DFT (PBE) run on BaHfS2 (R3m) finished: electronic density of states near the Fermi level (within about 0.2 eV) = 0.605 states/eV per atom, Fermi-surface average of vF = 1.908 10⁵ m/s
DFT-LDA run on TaRuN2 (P3m1) finished: volume = 12.1 Å³/atom
revPBE run on AuYNa2Cl6 (Fm-3m, No. 225) finished: volume = 30.5 Å³/atom
PET-OMAD-S (machine-learned potential) run on GeCSi4N8 (R3m, No. 160) finished: E_f = -0.49 eV per atom
HSE06@PBE run on CsGeI3 (P21/m, No. 11) finished: calculated electronic band gap = 3.14 eV [measured: CsGeI3 (phase not stated): band gap 1.6 eV (298 K, direct, p-type, approximate)]
PET-OMat-S (machine-learned potential) run on VNbTiN3 (Imm2, No. 44) finished: E_f = -1.23 eV per atom
DFT (PBEsol) run on Sc5GaN6 (Cm, No. 8) (remark: doubtful: it includes the strain energy of another functional's geometry) finished: E_f = -1.66 eV per atom
PBE+D3(BJ) run on In4Te2SeS (Pm, No. 6) (remark: without LO-TO splitting) finished: highest phonon wavenumber at q = 0 (without LO–TO splitting) = 262 cm-1
PBE+D3(BJ) run on W3SnS8 (Imm2) finished: calculated electronic band gap = 0.00 eV
DFT (PBE) run on B2AlP2Sb (P3m1) finished: lowest ω_opt(Γ) (< 0 if imaginary) = 90.65 cm-1
PET-MAD-S 1.6 (machine-learned potential) run on ZrHf3O8 (Pmm2, No. 25) finished: volume = 11.2 Å³/atom
PET-OMAD-S (machine-learned potential) run on Sn8AuPd (C222, No. 21), +3% biaxial strain parallel to (100), zero out-of-plane strain finished: strain energy Es = 16.74 meV/atom, avg. in-plane stress (+ = tension) = 3.344 GPa
GLLB-SC run on wurtzite GaP (P63mc), +1.6% biaxial strain in the (10-10) plane finished: harmonic mean of the directional hole effective masses = 0.269 m₀ [measured: unstrained GaP (F-43m): hole mass 0.67 m_e (300 K)]
DFT (PBE) run on MgCdZn2S4 (Pm) finished: ρ = 3.691 g/cm3, mean nearest-neighbour (NN) spacing = 2.395 Å, unit-cell edge length a = 6.529 Å, b lattice parameter = 3.972 Å, unit cell dimension c = 6.866 Å, interaxial angle β in the conventional cell = 90.03 degrees
DFT (PBE) run on TlKI2 (P-3m1, No. 164) finished: compression modulus = 12 GPa
HSE06@PBE run on AlGaIn2N4 (Pm, No. 6) finished: calculated electronic band gap = 1.84 eV
r2SCAN meta-GGA run on BiCsF4 (R-3m, No. 166), P = 3 GPa finished: volumetric strain = -5.138 %
r2SCAN meta-GGA run on Li2PNO2 (Cmc21, No. 36), +1% (010) biaxial strain finished: strain energy Es = 1.288 meV/atom, avg. in-plane stress (+ = tension) = 2.145 GPa
vdW-DF-cx run on ZnGeN2 (P-6m2, No. 187) (remark: without LO-TO splitting) finished: highest phonon wavenumber at q = 0 (without LO–TO splitting) = 661 cm-1 [measured: ZnGeN2 (Pna21): highest zone-centre phonon 785.9 cm⁻¹ (single crystal, polarized micro-Raman)]
DFT (PBEsol) run on TiLa4CAs4 (P-6m2, No. 187), P = 6 GPa finished: volume = 28.3 Å³/atom
r2SCAN meta-GGA run on Ru4Pt (P-3m1) finished: electronic density of states near the Fermi level (within about 0.2 eV) = 0.925 states/eV per atom
MACE-MPA-0 (machine-learned potential) run on MgRb2C2O6 (R-3m, No. 166) finished: lowest ω_opt(Γ) (< 0 if imaginary) = 74.35 cm-1
DFT (PBE) run on TaNbV3Mn (R3m), +2% biaxial strain in the (0001) plane finished: volume = 15.0 Å³/atom
DFT-LDA run on FeCaH3 (Pm-3m, No. 221) finished: magnetic moment = 0.18 μ_B/atom